Computed values

Task: estimate the rVV10 result for a neutral Te vacancy (6-fold site) in trigonal TeAs2 in No. 164 (Te-rich limit, 63-atom supercell) (remark: doubtful).
Answer: defect formation energy 1.5 eV

Task: estimate the DFT-PBEsol result for Mn substituting for Al in monoclinic AlNbO4 in C2/m (1 in 6).
Answer: net spin moment of the cell 4 μB and largest spin moment on one atom 3.221 μB

Q: What does HISS give for the monoclinic Ge3Se2Te (010) surface in No. 11 (6.1 Å thin film)?
A: The ionization energy is 5.1 eV.

Task: estimate the DFT-r2SCAN result for a neutral As vacancy (site 3 of 3) in monoclinic Ga7AlN5As3 in No. 8 (32 atoms per supercell, pure elements as reference) (remark: doubtful).
Answer: defect formation energy -0.1 eV

Q: What does DFT-r2SCAN give for orthorhombic BaSr3Pt8Ge2Sb6 in No. 42?
A: The mean distance from Sr to its 18 nearest neighbours is 3.566 Å.

Task: estimate the DFT (LDA) result for As replacing Te in 2H-WTe2 (1 in every 16 substituted) (remark: doubtful: it includes the strain energy of another functional's geometry).
Answer: substitution energy 0.5 eV

Q: What does mBEEF give for a neutral Se antisite on the S site (next to 3 Ta) in trigonal Hf2TaS2Se4 in No. 156 (36 atoms per supercell, pure elements as reference) (remark: doubtful: it includes the strain energy of another functional's geometry)?
A: The defect formation energy is 0.4 eV.

Task: estimate the DFT-r2SCAN result for Ag replacing Sn in ilmenite CdSnO3 (x_Ag = 12.5%).
Answer: lattice constant a 5.475 Å, lattice constant c 15.01 Å, mean distance from the doped site to its 6 nearest neighbours 2.109 Å and change in volume per atom -0.119 %

Task: estimate the BEEF-vdW result for rhombohedral Ag3TaSSe3 in No. 160.
Answer: mean electron mass 0.45 m_e

Q: What does DFT-r2SCAN give for Bi substituting for Se in MgZn5S5Se in P3m1 (1 in 4) (remark: doubtful: the moment doesn't fit the electron count, so bands are partly filled on this k-mesh)?
A: The net spin moment of the cell is 0.778 μB and the largest spin moment on one atom is 0.198 μB.

Q: What does HISS give for tetragonal PtZn8 in No. 139?
A: The computed band gap is 0.0 eV.

Q: What does DFT-r2SCAN give for the orthorhombic VPd2 (100) surface in No. 71 (12.1 Å thin film) (remark: doubtful: it includes the strain energy of another functional's geometry)?
A: The surface energy is 2.1 J/m2.

Q: What does DFT-PBEsol give for a neutral Si-on-Hf antisite in HfSiC2 in Pmc21 (32-atom cell, from the pure elements)?
A: The defect formation energy is 1.1 eV.

Task: estimate the DFT-r2SCAN result for the tetragonal Mg4La3 (101) surface in No. 139 (10.3 Å thin film).
Answer: work function 3.2 eV

Q: What does DFT-PBEsol give for orthorhombic Zr3TiO8 in No. 71?
A: The computed band gap is 2.5 eV.

Task: estimate the r²SCAN+rVV10 result for monoclinic Mg2MnIBr5 in No. 8.
Answer: computed band gap 3.0 eV

Q: What does DFT-HSE06 give for monoclinic Sr2YScAu4Zn4 in No. 12?
A: The volume is 23 Å³/atom.

Task: estimate the DFT-PBEsol result for a neutral Ca vacancy in Sr2CaAg2 in P4/mbm (30-atom cell, from the pure elements).
Answer: defect formation energy 1.0 eV

Q: What does DFT-HSE06 give for the (10-10) surface of Pd6Sb2P in P-62m (12.0 Å film)?
A: The work function is 4.7 eV.

Q: What does DFT-r2SCAN give for Se replacing O (site 1 of 2) in rhombohedral CaNi4O8 in No. 166 (1 in every 16 substituted)?
A: The lattice constant a is 5.735 Å, the lattice constant c is 16.50 Å, the mean distance from the doped site to its 3 nearest neighbours is 2.315 Å and the change in volume per atom is 1.621 %.

Q: What does DFT-r2SCAN give for the (11-20) surface of K3Na3Bi2 in P3m1 (5.6 Å film)?
A: The electron affinity is 2.1 eV.

Q: What does r²SCAN+D3(BJ)-ATM give for the Ruddlesden-Popper Ba2ZrO4 (100) surface (10.4 Å thin film)?
A: The electron affinity is 0.8 eV.

Task: estimate the DFT-r2SCAN result for As substituting for S (site 2 of 3) in Pb7S3Se4 in Cm (1 in 9).
Answer: lattice constant a 7.433 Å, lattice constant b 4.288 Å, lattice constant c 24.88 Å, mean distance from the doped site to its 6 nearest neighbours 2.972 Å and change in volume per atom -0.160 %

Q: What does DFT-r2SCAN give for a neutral Mg vacancy (next to 6 La, 6 Mg and 2 Sr) in monoclinic SrMg6La5 in No. 12 (24 atoms per supercell, pure elements as reference)?
A: The defect formation energy is 1.1 eV.

Q: What does DFT-r2SCAN give for B substituting for C (next to 3 Ta and 3 W) in TaWMo2C4 in P3m1 (1 in 16)?
A: The density of states within about 0.4 eV of the Fermi level is 0.369 states/eV per atom.

Q: What does DFT-HSE06 give for the orthorhombic CaBi2O4 (010) surface in No. 43 (14.9 Å thin film)?
A: The computed band gap is 2.9 eV.

Task: estimate the HLE16 result for the trigonal BaVAsO6 (11-20) surface in No. 149 (10.0 Å thin film).
Answer: ionization energy 8.9 eV

Task: estimate the DFT-PBEsol result for the orthorhombic NbWMo4 (010) surface in No. 35 (11.2 Å thin film).
Answer: computed band gap 0.0 eV

Task: estimate the r²SCAN+rVV10 result for Pd replacing Pt (11-fold site) in tetragonal HfPt5Al in No. 123 (1 in every 20 substituted).
Answer: density of states within about 0.4 eV of the Fermi level 0.324 states/eV per atom

Q: What does DFT-PBEsol give for Ba2Cu6P3 in P-62m (remark: without LO-TO splitting)?
A: The top optical phonon is 343 cm-1.

Task: estimate the DFT-HSE06 result for beta-Ga2Se3 in Cc.
Answer: volume 25 Å³/atom
Experimentally, it has a volume of 24.56 Å³/atom (diffraction).

Q: What does DFT (LDA) give for N replacing S (site 1 of 2) in rhombohedral In3Se2S2 in No. 160 (1 in every 8 substituted)?
A: The substitution energy is 1.1 eV.